We ran mBEEF on RbPrO₂ (R-3m) and found that its density of states N(E) averaged over approximately E_F ± 0.2 eV is 0.912 states/eV per atom, its mean Fermi velocity ⟨v_F⟩ is 0.825 10⁵ m/s, its spin polarization P close to the Fermi level is 100 % and its maximum local spin moment is 1.928 μB.
When Cu₃Co₄Ni₅ (Pmm2) (under 5 GPa) is calculated with EAM (force field), the volume is 10.9 Å³ per atom.
When orthorhombic iron tetraboride is calculated with HSE, the theoretical band-gap energy is 0.00 eV. Experiment gives it a band gap of 0 eV (a metal, no gap).
When Mg₂CoSn (P6₃/mmc) ((0001) in-plane biaxial strain of +0.5%) is calculated with PET-OMat-S (machine-learned potential), the ΔE vs. the undeformed cell is 0.514 meV atom⁻¹ and the mean in-plane stress (negative in compression) is 0.888 GPa.
When KMn₂S₂ (I4/mmm) is calculated with r²SCAN (remark: doubtful), the density of states N(E) averaged over approximately E_F ± 0.2 eV is 0.536 states/eV per atom, the spin polarization P close to the Fermi level is -45.67 % and the maximum local spin moment is 2.314 μB.
When Mg₂BeCd₃Te₆ (P3m1) is calculated with PET-MAD-S 1.6 (machine-learned potential), the K_0 is 39 GPa.
We ran HSE on NaPbCoH₆ (F-43m) and found that its density is 5.239 g/cm³, its nearest-neighbor distance averaged over all atoms is 1.770 Å, its length of lattice vector a is 7.206 Å and its average distance from the Pb site to its 12 nearest neighbors is 2.561 Å.
When In₇P₂AsSb₄ (R3m) is calculated with HSE, the theoretical band-gap energy is 0.00 eV.
We ran r²SCAN on Fe2Ni5Pd5 (Pmmm) (Pmmm order with 33% unlike pairs) and found that its volume is 12.7 Å³ per atom.
When L10 FeAu is calculated with GGA-PBEsol, the elastic constant C12 is 125.4 GPa, the elastic constant C13 is 157.7 GPa, the elastic constant C33 is 215.4 GPa, the elastic constant C44 is 87.89 GPa, the maximum local spin moment is 2.890 μB and the Voigt-Reuss-Hill Poisson ratio ν_VRH is 0.358. As measured, FeAu (P4/mmm) has an ordered moment of 2.5 μB (film, for Fe).
When NaSrSbCl₆ (P312) (keeping the NaCaSbCl₆ lattice) is calculated with MACE-MPA-0+D3(BJ) (machine-learned potential), the elastic constant C44 is 12.32 GPa, the Voigt-Reuss-Hill Poisson ratio ν_VRH is 0.343, the longitudinal wave speed c_L in a polycrystal is 3.631 km/s, the aggregate shear-wave velocity V_S is 1.774 km/s and the Debye temperature (elastic) is 196.4 K.
When ordered Mg₀.₅Cd₀.₅Se (Amm2) is calculated with r²SCAN, the volume is 28.8 Å³ per atom.
When NiAuAgSn2 (P3m1) is calculated with HSE, the lowest zone-center optical phonon frequency (negative if imaginary) is 61.70 cm-1.
We ran GGA-PBEsol on ilmenite-type CuVO₃ (R-3) (uniaxial strain ∥ [0001]: +3%) and found that its volume is 9.9 Å³ per atom.
When BiCrI₆ (C2) is calculated with PBEsol+DMFT, the maximum dynamically screened moment of a d shell in the paramagnetic state is 3.340 μB and the largest unscreened (instantaneous) d-shell local moment is 3.519 μB.
We ran r²SCAN on chalcopyrite silver aluminum sulfide and found that its K_0 is 71 GPa.